Calculated properties

crystal; symmetry; theory; volume in the random-phase approximation [Å³/atom]; experiment
Cd2Mg2TeSe3; C2; the RPA on the volume (on r2SCAN's orbitals); 28.71; -
KSbTeO6; P-31c; the RPA on the volume (on r2SCAN's orbitals); 15.60; -
InAsO4·H2O; P-1; the RPA on the volume (on r2SCAN's orbitals); 10.90; -
hexagonal lithium peroxide; -; the RPA on the volume (on r2SCAN's orbitals); 8.03; volume = 8.37 Å³/atom (diffraction)
MoThC2; Pnma; the RPA on the volume (on r2SCAN's orbitals); 14.13; -
Ca2TeO5; C2/c; the RPA on the volume (on r2SCAN's orbitals); 13.25; -
B2 iron rhodium; Pm-3m; the RPA on the volume (on r2SCAN's orbitals); 13.54; volume = 13.41 Å³/atom (diffraction)
AlK2CsO3; C2/m; the RPA on the volume (on r2SCAN's orbitals); 18.86; -
K2Al2O7H6; Aea2; the RPA on the volume (on r2SCAN's orbitals); 11.25; -
Ca2(Se2O5)(SeO3); P-1; the RPA on the volume (on r2SCAN's orbitals); 14.95; -
SrY2Rh9; R-3m; the RPA on the volume (on r2SCAN's orbitals); 17.46; -
Co2CaH6; P6/mmm; the RPA on the volume (on r2SCAN's orbitals); 8.09; -
ilmenite-type zinc metatitanate; R-3; the RPA on the volume (on r2SCAN's orbitals); 10.38; -
O3-TiNaO2; -; the RPA on the volume (on r2SCAN's orbitals); 10.68; -
RbBS2; R-3c; the RPA on the volume (on r2SCAN's orbitals); 26.48; volume = 26.48 Å³/atom (diffraction)
Ta2Ba2O7; Fd-3m; the RPA on the volume (on r2SCAN's orbitals); 14.63; -